Simulation summary

Task: estimate the vdW-DF-cx result for germanium at the phosphorus position (Ge_{P}) in cubic In₄AsP₃ in P-43m (1 in every 12 substituted) (remark: doubtful: it includes the strain energy of another functional's geometry).
Answer: substitutional energy 1.18 eV

Task: estimate the r²SCAN result for the tetragonal RuO₂(001) surface in P4₂/mnm (d_slab = 4.6 Å).
Answer: electronic DOS in a window of about ±0.2 eV centered on the Fermi energy 0.537 states/eV per atom

Q: What does rVV10 give for monoclinic TeSe₁₁ in C2?
A: The bulk modulus B0 is 26 GPa.

In the lab, bulk Mg3P2 (Ia-3) shows a band gap of 1.6 eV (approximate value).
Task: estimate the HSE06@PBE result for the cubic Mg₃P₂(111) surface in Pn-3m (d_slab = 6.9 Å).
Answer: calculated Eg (direct) 2.110 eV

Q: What does GGA-PBEsol give for rhombohedral Sc₂InGaO₆ in R3?
A: The lattice parameter along the a axis is 5.264 angstrom and the unit-cell parameter c is 14.17 angstrom.

Q: What does AM05 give for the chalcopyrite MgSiN₂(110) surface (d_slab = 4.9 Å)?
A: The VBM depth below vacuum is 4.96 eV.

As measured, Ga2AlN3 (alloy, P63mc) has a band gap of 4.09 eV (film, photoluminescence peak).
Q: What does HSE06@PBE give for the orthorhombic Ga₂AlN₃(010) surface in Imm2 (d_slab = 9.5 Å)?
A: The calculated band gap is 3.35 eV.

In the lab, WMoS2Se2 (alloy, P63/mmc) shows an optical gap of 1.74 eV (nanostructure, UV-Vis absorbance).
Task: estimate the HSEsol result for chromium at the molybdenum position (Cr_{Mo}) in hexagonal WMoS₂Se₂ in P-6m2 (1 in every 4 substituted) (remark: doubtful: the step to a band edge, which was taken from another method's bands, may not hold here).
Answer: calculated largest energy gap near the Fermi level 0.671 eV and calculated energy gap between occupied and unoccupied states 0.671 eV

Q: What does GGA-PBEsol give for barium at the strontium position (Ba_{Sr}) in hexagonal Sr₂Sc₂CAs₂ in P-6m2 (1 in every 8 substituted)?
A: The electronic DOS in a window of about ±0.4 eV centered on the Fermi energy is 0.397 states/eV per atom.

Q: What does GGA-PBE give for cubic Li₃In in Fm-3m?
A: The electronic DOS in a window of about ±0.2 eV centered on the Fermi energy is 0.405 states/eV per atom and the mean carrier speed at the Fermi energy is 8.374 10⁵ m/s.

Task: estimate the r²SCAN result for neutral vanadium on the niobium site (site 4 of 4) in monoclinic Ta₃Nb₄VN₈ in Cm (32-atom simulation cell, with respect to the elemental phases).
Answer: E_form 0.34 eV

Task: estimate the PBE+D3(BJ) result for tetragonal Cs₂CdCl₃F in I4mm.
Answer: electron effective mass m* 0.53 m0